Simulation summary

Compound	Space group	Case	Functional	Remark	Result	observed
orthorhombic Pb2SiC	Pmm2	-2.4% uniaxial strain along [001]	rev-vdW-DF2	-	density of states within about 0.2 eV of the Fermi level 0.351 states/eV per atom; mean Fermi velocity 8.757 10⁵ m/s; uniaxial stress, positive in tension -0.883 GPa	-
rhombohedral HfTa2MoC4	R3m	-3% uniaxial strain along [1-100]	r2SCAN meta-GGA	-	density of states within about 0.2 eV of the Fermi level 0.297 states/eV per atom; energy relative to the unstrained cell 16.62 meV/atom; uniaxial stress, positive in tension -15.90 GPa	-
Ga-I	-	-4.5% biaxial strain in the (001) plane, other dimensions held	DFT (PBEsol)	-	density of states within about 0.2 eV of the Fermi level 0.178 states/eV per atom; energy relative to the unstrained cell 41.84 meV/atom; mean in-plane stress, positive in tension -8.693 GPa	-
orthorhombic InCuO	Cmme	-	DFT-LDA	doubtful	density of states within about 0.2 eV of the Fermi level 0.075 states/eV per atom	-
trigonal ordered ZrS0.5Se0.5Te	P3m1	on the lattice of Mo2SSeTe2	PBE+D3(BJ)	-	density of states within about 0.2 eV of the Fermi level 0.928 states/eV per atom	-
trigonal Pb3Si3C2	P3m1	-	DFT (PBE)	-	density of states within about 0.2 eV of the Fermi level 0.398 states/eV per atom	-
B2 HfCo	Pm-3m	-	DFT (PBE)	doubtful	density of states within about 0.2 eV of the Fermi level 0.837 states/eV per atom; spin polarisation near the Fermi level 3.25 %	-
rhombohedral TaNbCN	R3m	-2% biaxial strain in the (10-10) plane	DFT (PBEsol)	-	density of states within about 0.2 eV of the Fermi level 0.303 states/eV per atom; mean Fermi velocity 7.780 10⁵ m/s; energy relative to the unstrained cell 17.95 meV/atom; mean in-plane stress, positive in tension -13.10 GPa	-
hexagonal Cd2Bi	P6_3/mmc	at 6 GPa	DFT (PBEsol)	-	density of states within about 0.2 eV of the Fermi level 0.424 states/eV per atom	-
SbBN2	Pmma	-	optB86b-vdW	-	density of states within about 0.2 eV of the Fermi level 0.472 states/eV per atom	-
hexagonal TaWS2Se2	P-6m2	-	vdW-DF-cx	-	density of states within about 0.2 eV of the Fermi level 0.449 states/eV per atom	-
CsCl-type AgZn	-	-	revTPSS	-	density of states within about 0.2 eV of the Fermi level 0.237 states/eV per atom; mean Fermi velocity 14.21 10⁵ m/s	-
ScGe	Cmcm	+0.5% biaxial strain in the (100) plane	DFT (PBE)	-	density of states within about 0.2 eV of the Fermi level 0.510 states/eV per atom; mean Fermi velocity 4.373 10⁵ m/s	-
rhombohedral ordered Zr0.5Ti0.5N	R-3m	-	LDA (VWN)	-	density of states within about 0.2 eV of the Fermi level 0.405 states/eV per atom; mean Fermi velocity 6.604 10⁵ m/s	-
Pt2Ni2GeSi3	Pm	-	r2SCAN meta-GGA	-	density of states within about 0.2 eV of the Fermi level 0.253 states/eV per atom	-
WMo	Ama2	-	optB88-vdW	-	density of states within about 0.2 eV of the Fermi level 0.505 states/eV per atom	-
fcc Fe	-	-	DFT (PBEsol)	not the ground state	density of states within about 0.2 eV of the Fermi level 1.604 states/eV per atom; mean Fermi velocity 3.685 10⁵ m/s; spin polarisation near the Fermi level 4.72 %; largest spin moment on one atom 0.904 μB	ordered moment 0.7 μB (γ (fcc), for Fe, approximate, metastable γ-Fe at low temperature)
trigonal ordered CoNiSn0.5Ge0.5	P3m1	at 5 GPa	SCAN	-	density of states within about 0.2 eV of the Fermi level 0.846 states/eV per atom	-
hexagonal CsTiBr3	P6_3/mmc	-	DFT (PBEsol)	-	density of states within about 0.2 eV of the Fermi level 0.575 states/eV per atom; spin polarisation near the Fermi level 79.34 %	-
orthorhombic PtGe4	Ccce	-	DFT (PBEsol)	-	density of states within about 0.2 eV of the Fermi level 0.233 states/eV per atom	-
orthorhombic Ti2CSi	Pmm2	-	r2SCAN meta-GGA	-	density of states within about 0.2 eV of the Fermi level 0.488 states/eV per atom; mean Fermi velocity 2.588 10⁵ m/s	-
tetragonal LiCu4PAs2	P4/mmm	at 12 GPa	optB86b-vdW	-	density of states within about 0.2 eV of the Fermi level 0.306 states/eV per atom	-
orthorhombic CoPt2NiAl4	Amm2	+1.5% biaxial strain in the (001) plane	BLYP	-	density of states within about 0.2 eV of the Fermi level 0.491 states/eV per atom	-
tetragonal BaFe2S4	I4/m	-	DFT (PBE)	doubtful: the average over energy may be far from the value at the Fermi level itself, and can even change the other way	density of states within about 0.2 eV of the Fermi level 0.619 states/eV per atom	-
rhombohedral NiPt	R-3m	-	WC	-	density of states within about 0.2 eV of the Fermi level 1.488 states/eV per atom; mean Fermi velocity 3.329 10⁵ m/s; spin polarisation near the Fermi level -60.76 %; largest spin moment on one atom 0.756 μB	Ni0.5Pt0.5 (alloy, Fm-3m): ordered moment 0.28 μB (for Ni, magnetic diffuse neutron scattering)
tetragonal CuSiSb2	P4/mmm	at 2 GPa	AM05	-	density of states within about 0.2 eV of the Fermi level 0.490 states/eV per atom	-
tetragonal Sr2SnPbO6	P4/mmm	at 6 GPa	PBE+D3(BJ)	doubtful	density of states within about 0.2 eV of the Fermi level 0.013 states/eV per atom	-
Si5C	P3m1	on the lattice of Ge5C	DFT-LDA	-	density of states within about 0.2 eV of the Fermi level 0.070 states/eV per atom	-
L11 PtPd	-	-3% biaxial strain in the (0001) plane, other dimensions held	DFT (PBE)	-	density of states within about 0.2 eV of the Fermi level 1.767 states/eV per atom; mean Fermi velocity 3.585 10⁵ m/s; energy relative to the unstrained cell 47.36 meV/atom; mean in-plane stress, positive in tension -18.29 GPa	-
In2Te2S	R-3m	-	DFT-LDA	-	density of states within about 0.2 eV of the Fermi level 0.397 states/eV per atom	-
4H-Au	P6_3/mmc	-	DFT (PBE)	-	density of states within about 0.2 eV of the Fermi level 0.292 states/eV per atom	-
trigonal Mn2NCl	P3m1	-	DFT (PBEsol)	-	density of states within about 0.2 eV of the Fermi level 0.802 states/eV per atom; mean Fermi velocity 1.862 10⁵ m/s; spin polarisation near the Fermi level 63.21 %; largest spin moment on one atom 2.931 μB	-